Computed values

DFT (PBEsol) run on ordered PbSe0.8Te0.2 (R3m, #160) finished: elastic stiffness c44 = 11.77 GPa
DFT (PBEsol) run on In3Ga2As4P (R3m, #160) finished: shear modulus (VRH average) = 32.11 GPa, polycrystalline Young's modulus (Hill) = 82.07 GPa, elastic stiffness c11 = 108.6 GPa, elastic stiffness c12 = 39.89 GPa, elastic stiffness c13 = 34.01 GPa, elastic stiffness c33 = 121.5 GPa
r2SCAN+SOC run on W2IrPt (I4/mmm, #139) finished: V/N = 15.0 Å3/atom
PBEsol+D3(BJ) run on gamma-GaSe (remark: doubtful: it includes the strain energy of another functional's geometry) finished: enthalpy of formation = -0.51 eV atom⁻¹ [lab value: GaSe (P-6m2): formation enthalpy -159 kJ/mol, or -0.824 eV/atom (298 K)]
r2SCAN meta-GGA run on WZrGe2 (P-6m2, #187) finished: ρ_0λ along c = 21.36 10⁻¹⁶ Ω m²
PET-OMat-S (machine-learned potential) run on stannite Cu2ZnSiTe4 (I-42m) finished: enthalpy of formation = -0.18 eV atom⁻¹
r2SCAN meta-GGA run on MgF2 (Pa-3), at 8 GPa finished: V/N = 9.3 Å3/atom [lab value: MgF2 (P42/mnm) at ambient pressure: volume 10.87 Å³/atom (diffraction)]
PET-OMat-S (machine-learned potential) run on InAlGa2Sb3As (Pm, #6) finished: wavenumber of the lowest-lying optical phonon at the Brillouin zone centre (negative if imaginary) = 23.03 cm⁻¹
GAM run on KIrSe2 (P-3m1, #164) finished: bulk elastic modulus = 52 GPa
r2SCAN meta-GGA run on TiAl3-type Pd3In, pressure: 7.5 GPa finished: wavenumber of the lowest-lying optical phonon at the Brillouin zone centre (negative if imaginary) = 146.7 cm⁻¹
MACE-MPA-0 (machine-learned potential) run on RbIBr (C2/m, #12) finished: shear modulus (VRH average) = 3.51 GPa, polycrystalline Young's modulus (Hill) = 9.11 GPa, maximum zone-centre phonon frequency ω_max of the modelled cell = 187.6 cm⁻¹, VRH Poisson's ratio = 0.299, isotropic aggregate V_P = 1.933 km/s, transverse wave speed c_T in a polycrystalline solid = 1.035 km/s
DFT-LDA run on Ge3SeTe2 (Immm, #71) (remark: doubtful: it includes the strain energy of another functional's geometry) finished: enthalpy of formation = -0.11 eV atom⁻¹